Computed values

According to DFT-PBEsol, Mg5S4Te (I-4) has a mean electronic dielectric constant ε∞ of 4.554, an orientationally averaged refractive index in the long-wavelength limit of 2.134 and a birefringence (ne − no) of -0.006.

At the DFT-r2SCAN level, alpha-PbO2-type GeO2 (Pbcn) shows a mean electronic dielectric constant ε∞ of 4.106 and an orientationally averaged refractive index in the long-wavelength limit of 2.026. In the lab, GeO2 (P42/mnm) shows an electronic permittivity of 4.4 (along c). In the lab, GeO2 (quartz, P3121) shows a refractive index of 1.735.

According to PBEsol+U, MgCd2F6 (P-31m) has a mean electronic dielectric constant ε∞ of 2.486, an orientationally averaged refractive index in the long-wavelength limit of 1.577 and a birefringence (ne − no) of -0.061.

At the r2SCAN+D4 level, BaHBrCl (Pm) shows a mean electronic dielectric constant ε∞ of 3.011 and an orientationally averaged refractive index in the long-wavelength limit of 1.735.

At the DFT-PBEsol level, Ba3Sr3B2P2O6 (P-6m2) shows a mean electronic dielectric constant ε∞ of 5.092, an orientationally averaged refractive index in the long-wavelength limit of 2.256 and a birefringence (ne − no) of -0.052.

At the r2SCAN+D3(BJ)-ATM level, Mg2Bi2S4IBr (Cm) shows a mean electronic dielectric constant ε∞ of 6.684 and an orientationally averaged refractive index in the long-wavelength limit of 2.585.

At the r2SCAN+D3(BJ) level, BiInO3 (R-3) shows a mean electronic dielectric constant ε∞ of 5.661, an orientationally averaged refractive index in the long-wavelength limit of 2.379 and a birefringence (ne − no) of -0.066.

At the r2SCAN+D3(BJ) level, Ca2CdSO6 (R-3) shows a mean electronic dielectric constant ε∞ of 3.924, an orientationally averaged refractive index in the long-wavelength limit of 1.981 and a birefringence (ne − no) of -0.043.

At the BLYP level, CaZnTa2N2O4 (I-42m) (remark: doubtful) shows a mean electronic dielectric constant ε∞ of 8.959 and an orientationally averaged refractive index in the long-wavelength limit of 2.993.

At the r2SCAN+D3(BJ)-ATM level, Na2AgCl3 (I4/mmm) shows a mean electronic dielectric constant ε∞ of 3.045, an orientationally averaged refractive index in the long-wavelength limit of 1.745 and a birefringence (ne − no) of -0.043.

According to DFT-r2SCAN, HgSbOSe (C2) (remark: doubtful: this method may have relaxed the cell to another structure than the given one) has a mean electronic dielectric constant ε∞ of 8.465.

At the DFT-PBEsol level, SrLiN (I4mm) (remark: doubtful) shows a mean electronic dielectric constant ε∞ of 7.702 and an orientationally averaged refractive index in the long-wavelength limit of 2.775.

According to DFT-r2SCAN, MgCdAl4O8 (F-43m) has a mean electronic dielectric constant ε∞ of 3.162, an orientationally averaged refractive index in the long-wavelength limit of 1.778 and a birefringence (ne − no) of 0.000.

At the DFT-PBEsol level, LuInC3N6 (R3c) shows a mean electronic dielectric constant ε∞ of 4.026, an orientationally averaged refractive index in the long-wavelength limit of 2.007 and a birefringence (ne − no) of 0.589.

At the DFT-r2SCAN level, ZnMgO2 (Pmmn) shows a mean electronic dielectric constant ε∞ of 3.758 and an orientationally averaged refractive index in the long-wavelength limit of 1.939.

At the AK13 level, HgZnSeTe (Cc) (remark: doubtful) shows a mean electronic dielectric constant ε∞ of 8.256 and an orientationally averaged refractive index in the long-wavelength limit of 2.873.

According to DFT-r2SCAN, NaPS2 (Cc) has a mean electronic dielectric constant ε∞ of 4.612 and an orientationally averaged refractive index in the long-wavelength limit of 2.148.

According to r2SCAN+D3(BJ)-ATM, BaBePH (P3m1) has a mean electronic dielectric constant ε∞ of 8.005 and an orientationally averaged refractive index in the long-wavelength limit of 2.829.

At the DFT-PBEsol level, ZnAlAsS (R3m) (+3% biaxial strain parallel to (10-10), zero out-of-plane strain) (remark: doubtful) shows a mean electronic dielectric constant ε∞ of 7.953 and an orientationally averaged refractive index in the long-wavelength limit of 2.820.

At the r2SCAN+D3(BJ) level, YLu2TaO7 (Cmcm) shows a mean electronic dielectric constant ε∞ of 4.329 and an orientationally averaged refractive index in the long-wavelength limit of 2.080.

At the r2SCAN+D3(BJ) level, Mg2Sc3AlO8 (R-3m) shows a mean electronic dielectric constant ε∞ of 3.549, an orientationally averaged refractive index in the long-wavelength limit of 1.884 and a birefringence (ne − no) of -0.054.

According to DFT-PBEsol, Al3PAsSb (C222) (remark: doubtful) has a mean electronic dielectric constant ε∞ of 10.18, a Tr(κL)/3 at 300 K of 24.87 W m-1 K-1, a directionally averaged lattice thermal conductivity at 300 K without isotope scattering of 25.13 W m-1 K-1 and an orientationally averaged refractive index in the long-wavelength limit of 3.190.

According to DFT-PBEsol, MgGa2Te2Se2 (C2) has a mean electronic dielectric constant ε∞ of 8.161 and an orientationally averaged refractive index in the long-wavelength limit of 2.857.

According to DFT-r2SCAN, Fr2NaGaCl6 (Fm-3m) has a mean electronic dielectric constant ε∞ of 2.906, an orientationally averaged refractive index in the long-wavelength limit of 1.705 and a birefringence (ne − no) of 0.000.